| Crystal | Symmetry | System | Functional | Remark | Result | lab value |
|---|---|---|---|---|---|---|
| BaAgF5 | P-1, No. 2 | neutral fluorine monovacancy (site 2 of 5), supercell of 28 atoms | r²SCAN+D3(BJ) | - | calculated max. energy gap near E_F 3.905 eV; calculated E_LUMO − E_HOMO 0.850 eV | - |
| CdGa4O7 | C2/c, No. 15 | - | HSE06 | - | calculated max. energy gap near E_F 3.836 eV; calculated E_LUMO − E_HOMO 3.836 eV | - |
| Lu2Ge2O7 | C2/m, No. 12 | - | PBEsol | - | calculated max. energy gap near E_F 3.755 eV; calculated E_LUMO − E_HOMO 3.755 eV | - |
| Sn3GeO5 | P21 | neutral Sn vacancy (site 3 of 3), 36-atom cell | r²SCAN+D3(BJ) | - | calculated max. energy gap near E_F 1.417 eV; calculated E_LUMO − E_HOMO 1.417 eV | - |
| B-V2O5 | - | rhenium on the vanadium site, site fraction 1/8 | HSE06 | doubtful: the cell isn't fully relaxed | calculated max. energy gap near E_F 2.012 eV; calculated E_LUMO − E_HOMO 2.012 eV; total spin moment per cell 2 μ_B; maximum atom-resolved spin moment 0.756 μ_B | undoped V2O5 (Pmmn): band gap = 2.3 eV |
| NaCrSe2 | P-3m1, No. 164 | neutral selenium monovacancy, supercell of 36 atoms | HSE06 | doubtful | calculated max. energy gap near E_F 0.518 eV; calculated E_LUMO − E_HOMO 0.518 eV | - |
| InAl5N3As3 | Cm | neutral N vacancy (next to 4 Al), 36-atom cell | HSE06 | - | calculated max. energy gap near E_F 0.383 eV; calculated E_LUMO − E_HOMO 0.000 eV | - |
| In2Ga4P5As | P3m1 | Cd substituting for Ga (site 2 of 4), 1 in 16 | HSE06 | - | calculated max. energy gap near E_F 1.464 eV; calculated E_LUMO − E_HOMO 0.000 eV | - |
| Cs2GeF2Cl4 | I4/mmm, No. 139 | aluminum on the germanium site, site fraction 1/4 | TASK | - | calculated max. energy gap near E_F 4.422 eV; calculated E_LUMO − E_HOMO 0.000 eV | - |
| K3TaNb2O9 | Pm, No. 6 | sodium on the potassium site (site 3 of 3), site fraction 1/6 | M06-SX | - | calculated max. energy gap near E_F 3.957 eV; calculated E_LUMO − E_HOMO 3.957 eV | - |
| CuAu-ordered CuAlS2 | - | - | HSE06 | - | calculated max. energy gap near E_F 2.760 eV; calculated E_LUMO − E_HOMO 2.760 eV | CuAlS2 (I-42d): band gap = 3.49 eV (300 K, optical) |
| Mg3BN3 | P63/mmc | - | DSH | - | calculated max. energy gap near E_F 3.495 eV; calculated E_LUMO − E_HOMO 3.495 eV | - |